Simulation summary

| Crystal | Space group | Case | lab value | Method | Remark | Calculated VBM–CBM gap [eV] |
|---|---|---|---|---|---|---|
| LaAlF6 | Fm-3m | -1% uniaxial strain along [110] | - | AM05 | - | 6.60 |
| C18H10Cl2O2S2 | No. 2 | - | optical gap 2.08 eV (295 K, optical spectroscopy) | HSE06+D3 | - | 2.07 |
| Mo2TiSe6 | No. 12 | - | - | LDA | - | 0.00 |
| ordered Hf0.8Zr0.2S2 | No. 12 | [010], [001] shear strain component = +4.5% | - | evGW0@r2SCAN | - | 1.95 |
| COSe | No. 160 | 1 GPa | - | HSE06+D3 | - | 4.99 |
| Ca3CdS4 | No. 47 | - | - | evGW0@r2SCAN | - | 3.75 |
| LaInS2 | R-3m | +1.5% biaxial strain in the (0001) plane | - | evGW0@r2SCAN | - | 2.46 |
| BaSrTa2O6 | No. 123 | - | - | mBEEF | - | 0.00 |
| CsNa2AsO4 | No. 121 | - | - | HSE | - | 5.18 |
| K2PbBr6 | No. 87 | - | - | HSEsol | - | 1.72 |
| InGa2B2Bi5 | No. 160 | +3.6% (0001) biaxial strain, out-of-plane dimension fixed | - | GGA-PBEsol | - | 0.00 |
| HfPtCuIn | No. 131 | - | - | GGA-PBEsol | - | 0.00 |
| silver phosphate | No. 218 | - | - | PBE0 | - | 2.51 |
| CaHfN2 | No. 141 | using the CaTiN2 cell parameters | - | HSE12s | - | 0.73 |
| HfZrI4Cl2 | C2 | -1% biaxial strain in the (001) plane | - | HSE06+D3(BJ) | doubtful | 0.54 |
| W2Co3PtNi2 | No. 25 | +1.5% axial strain along [001] at fixed cross-section | - | N12 | - | 0.00 |
| Mg2RhAl3 | R-3m | at 20 GPa | - | HSE03 | - | 0.00 |
| SnGe3STeSe2 | No. 6 | ordering with Pm symmetry, 62% of pairs unlike | - | LDA | - | 0.00 |
| SnPtS4 | No. 74 | using the SnPtSe4 cell parameters | - | GGA-PBEsol | - | 0.83 |
| Mg3SnSi2O8 | C2/m | -1% biaxial strain in the (100) plane | - | evGW0@PBEsol | - | 3.92 |
| HfTiAl | P63/mmc | - | - | HSE | - | 0.00 |
| NbSn2SSe5 | No. 156 | - | - | HSE06+D3(BJ) | - | 0.00 |
| tungsten disulfide | No. 166 | - | WS2 (2H, P63/mmc): band gap 1.35 eV | GFN1-xTB (tight binding) | - | 0.00 |
| Pb3Hg2Sn3S8 | Cm | - | - | HSE | - | 0.64 |